Computed values

AuCs3K2Sb2 (R-3m, No. 166) / PET-OMat-S (machine-learned potential) / mean atomic volume: 42.7 Å³ per atom
Ba2CuOsO6 (I4/m) / SevenNet-l3i5 (machine-learned potential) (remark: doubtful) / mean atomic volume: 14.1 Å³ per atom
B6Co21Mn2 (Fm-3m, No. 225), +0.75% biaxial strain in the (001) plane / PET-OMat-S (machine-learned potential) / mean atomic volume: 9.7 Å³ per atom
C3NSc5 (P6_3mc, No. 186) / r2SCAN meta-GGA / mean atomic volume: 15.7 Å³ per atom
CrLaS3 (R-3, No. 148) / r2SCAN meta-GGA / mean atomic volume: 20.3 Å³ per atom
Li4NI (P4/nmm) / HSE06+D3(BJ) / mean atomic volume: 18.4 Å³ per atom
GePdTi (Pnma, No. 62), +0.5% uniaxial strain along [001] / r2SCAN meta-GGA / mean atomic volume: 15.5 Å³ per atom [observed: unstrained GePdTi (P-62m): volume = 15.52 Å³/atom (293 K, diffraction)]
Co7Cr (P4/mmm, No. 123), +3% biaxial strain in the (001) plane / MEAM (force field) / mean atomic volume: 11.4 Å³ per atom